Computed values

HSE06 run on CdZn3Se4 [Amm2] finished: calculated band gap = 2.03 eV [experiment: CdZn3Se4 (alloy, F-43m): band gap = 2.46 eV (film, 15 K, photoluminescence)]
r2SCAN run on Pr3Cu3Sb4 [I-43d] (remark: 4f levels left out) finished: calculated band gap = 0.32 eV
r²SCAN+rVV10 run on Br6 Cu1 I1 K2 [I4/mmm] finished: calculated band gap = 0.25 eV
HSE06 run on Ba2Ir2GeSi [P4mm] finished: calculated band gap = 0.00 eV
HSE06 run on rhombohedral nickel subsulfide finished: calculated band gap = 0.00 eV [experiment: band gap = 0 eV (a metal, no gap)]
HSE06 run on Y2O3 (yttrium oxide) [R-3c] finished: calculated band gap = 6.05 eV [experiment: Y2O3 (Ia-3): optical gap = 5.61 eV (polycrystal, Tauc analysis of the UV absorption edge)]
r2SCAN run on Al4 Ca1 Ru1 [Pmma] finished: calculated band gap = 0.00 eV
HSE06 run on Cd2CP2O6Cl2·5H2O [P-1] finished: calculated band gap = 5.64 eV
r2SCAN run on C2 Hf1 S2 Zr3 [P3m1] finished: calculated band gap = 0.00 eV
HSE06 run on ZrTaO4 [P21/c] finished: calculated band gap = 0.00 eV
HSE06 run on Ba2Ti5O9 [Pmm2] finished: calculated band gap = 0.37 eV
r²SCAN+rVV10 run on Cl12 Cs7 Np3 O6 [I-43d] finished: calculated band gap = 0.00 eV
HSE06 run on Li3 Pa1 S8 U3 [R-3m] finished: calculated band gap = 0.07 eV
r2SCAN run on Ca5 O15 Ta4 [P-3c1] finished: calculated band gap = 3.89 eV
HSE06 run on C14H16N2O3S [Pc] finished: calculated band gap = 3.19 eV
r2SCAN run on B2 Sc1 W1 [P2/c] finished: calculated band gap = 0.00 eV
r²SCAN+rVV10 run on In1 Mn1 Se3 Y1 [P21/m] finished: calculated band gap = 1.19 eV
r2SCAN run on Al4 Pt3 Ti1 Y2 [P-4m2] finished: calculated band gap = 0.00 eV
r²SCAN+rVV10 run on As1 Sb1 Sn1 Sr2 [P21/m] finished: calculated band gap = 0.52 eV
r2SCAN run on Al1 Ir2 Ti1 [P4/mmm] finished: calculated band gap = 0.00 eV
HSE06 run on Al2 Ba1 P2 [P21/m] finished: calculated band gap = 0.57 eV
HSE06 run on Ni2 Si1 Zr1 [P63/mmc] finished: calculated band gap = 0.00 eV
r²SCAN+rVV10 run on Ag1 Te6 Ti3 [R-3] finished: calculated band gap = 0.00 eV
r2SCAN run on Am4 Cu1 Pd3 [Pmm2] finished: calculated band gap = 0.00 eV
HSE06 run on C2H3N3O5SZn2 [Pnma] finished: calculated band gap = 6.50 eV
r2SCAN run on La2 S4 Sr1 Y1 [P2/m] finished: calculated band gap = 0.00 eV
HSE06 run on Fe1 Li1 Rb1 Se2 [I-4m2] finished: calculated band gap = 2.66 eV
HSE06 run on Bi6 O18 Ti3 W1 [P1] finished: calculated band gap = 3.55 eV
HSE06 run on Nd3 Np1 S8 Tl3 [R-3m] (remark: 4f levels left out) finished: calculated band gap = 1.80 eV
HSE06 run on Ag1 S2 [Cc] finished: calculated band gap = 2.61 eV
HSE06 run on Ba2 Co2 La1 O8 Ta1 [P2/m] finished: calculated band gap = 1.56 eV
HSE06 run on Cl8 Cu2 Na1 Pa1 [P-1] finished: calculated band gap = 1.93 eV